Formula; Space group; System; Method; Remark; Result; observed
BaSrTi2O6; P4/mmm; +1.5% uniaxial strain along [001]; PET-OMAD-S (machine-learned potential); -; wavenumber of the lowest-lying optical phonon at the Brillouin zone centre (negative if imaginary) -203.7 cm-1; -
rhombohedral BaTiO3; R3m; -0.8% uniaxial strain along [0001]; PBE; -; "strain energy E_s 0.604 meV per atom; axial stress under uniaxial loading (tensile positive) -1.618 GPa"; -
In2Sb2AlP5; Cm; -; PET-OMat-S (machine-learned potential); "doubtful; without LO-TO splitting"; highest Γ-point phonon frequency 365 cm-1; -
Ag2FBr; R-3m; -; PBE; -; volume 19.5 Å³ per atom; -
SSe2Y2; P-6m2; -; PBEsol; -; "elastic constant C13 13.02 GPa; elastic constant C33 150.0 GPa; elastic constant C44 10.17 GPa"; -
MnPdNi6; P4/mmm; -; PET-OMat-S (machine-learned potential); without LO-TO splitting; highest Γ-point phonon frequency 276 cm-1; -
α-gallium(III) phosphate; -; -1% biaxial strain in the (0001) plane; PBE; -; volume 13.4 Å³ per atom; unstrained GaPO4 (P3121): volume = 12.74 Å³/atom (293 K, diffraction)
Cd2MgS2Se; Imm2; -; PBE; -; "density 4.133 g/cm3; mean nearest-neighbor separation 2.544 Å; lattice parameter a 4.207 Å; cell parameter along the b axis 4.218 Å; lattice parameter c 17.76 Å; mean distance d_avg of the 4 nearest atoms from the Mg site 2.532 Å"; -
fluorite-type PtSn2; Fm-3m; -; PBEsol; -; "density of states within about 0.2 eV of the Fermi energy 0.361 states/eV per atom; ⟨v_F⟩ 9.013 10⁵ m/s"; -
O6PbSrTi2; P4/mmm; -; SCAN; doubtful; harmonic average of the effective mass of holes over crystal directions 1.406 m_e; -
TaTe4W; P-6m2; -3% biaxial strain in the (0001) plane; rev-vdW-DF2; -; "lattice parameter a 3.496 Å; lattice parameter c 14.18 Å; density 9.681 g/cm3; mean nearest-neighbor separation 2.754 Å; minimum first-shell distance around W 2.731 Å; maximum first-shell W–neighbour separation r_max 2.731 Å"; -
MgCdPI; P3m1; -1% biaxial strain in the (0001) plane; PBEsol+D3(BJ); without LO-TO splitting; highest Γ-point phonon frequency 403 cm-1; -
AlCMn3; Pm-3m; -; RPBE; -; total magnetic moment per atom 0.79 μB per atom; saturation moment per atom = 0.756 μB
Ba2Ca3As2O2; I4/mmm; -; PET-OMat-S (machine-learned potential); -; wavenumber of the lowest-lying optical phonon at the Brillouin zone centre (negative if imaginary) 47.23 cm-1; -
Al2IrNb; I-4m2; -; PBEsol; -; "density of states within about 0.2 eV of the Fermi energy 0.647 states/eV per atom; ⟨v_F⟩ 3.249 10⁵ m/s"; -
AlGa2InSb4; R3m; -2% uniaxial strain along [11-20]; LDA; -; "strain energy E_s 2.925 meV per atom; axial stress under uniaxial loading (tensile positive) -1.631 GPa"; -
CrN4NbW2; P3m1; +1% biaxial strain in the (0001) plane; r2SCAN; -; "density of states within about 0.4 eV of the Fermi energy 0.484 states/eV per atom; average in-plane normal stress (+ tensile, − compressive) 7.132 GPa"; -
Al2Ge2Ni7; P-6m2; -; MACE-MPA-0 (machine-learned potential); -; "G_VRH 56.80 GPa; VRH Young's modulus 151.9 GPa; elastic constant C11 258.7 GPa; elastic constant C12 163.7 GPa; elastic constant C13 71.87 GPa; elastic constant C33 274.4 GPa"; -
α-molybdenum(IV) telluride; -; -0.75% biaxial strain in the (0001) plane; rev-vdW-DF2; -; effective mass of electrons 0.47 m_e; -
FeNiGe; P63/mmc; +2.4% biaxial strain in the (11-20) plane; MACE-MPA-0 (machine-learned potential); -; "strain energy E_s 8.845 meV per atom; average in-plane normal stress (+ tensile, − compressive) 4.519 GPa"; -
HfSe8W3; P1; -; GFN1-xTB (tight binding); -; elastic Debye temperature θ_D 195.0 K; -
HfSnSO; P3m1; -; AM05; -; "density of states within about 0.2 eV of the Fermi energy 0.692 states/eV per atom; ⟨v_F⟩ 3.473 10⁵ m/s"; -
BiSb3SeTe5; Cm; +0.8% biaxial strain in the (010) plane; SevenNet-0+D3(BJ) (machine-learned potential); -; volume 31.3 Å³ per atom; -
Ga3AsSb2; I-4m2; -1.5% biaxial strain in the (001) plane; LDA; -; average in-plane normal stress (+ tensile, − compressive) -1.579 GPa; -
Co3Ni3Pd4; Cm; -2.4% uniaxial strain along [100], other dimensions held; PET-OMat-S (machine-learned potential); -; "strain energy E_s 5.597 meV per atom; axial stress under uniaxial loading (tensile positive) -5.936 GPa"; -
AlGa3N4; R-3m; +1.5% biaxial strain in the (0001) plane, other dimensions held; PBE; -; effective mass of electrons 0.25 m_e; -
TeSe; P3221; +1.6% biaxial strain in the (0001) plane, other dimensions held; PBE+D3(BJ); -; "mean nearest-neighbor separation 2.672 Å; minimum first-shell distance around Te 2.672 Å; maximum first-shell Te–neighbour separation r_max 2.672 Å"; -
S5Se3Sn4; Cm; +1.5% uniaxial strain along [010]; PET-OMAD-S+D3(BJ) (machine-learned potential); -; volume 22.1 Å³ per atom; -
NaBiS2; Fdd2; -; r2SCAN; -; energy relative to the P4/mmm phase -79.46 meV per atom; -
Al4CuNbRuTi; P-4m2; -; PBE; -; volume 15.2 Å³ per atom; -
TiW; Pm-3m; -; PBE; -; "density 11.98 g/cm3; mean nearest-neighbor separation 2.752 Å; lattice parameter a 3.178 Å; mean distance d_avg of the 8 nearest atoms from the Ti site 2.752 Å"; -
MnFeAs; P4/nmm; -; PBEsol; -; "lattice parameter a 3.657 Å; lattice parameter c 5.769 Å; density 7.995 g/cm3; mean nearest-neighbor separation 2.365 Å"; a = 3.735, c = 6.035 Å (Cu2Sb type)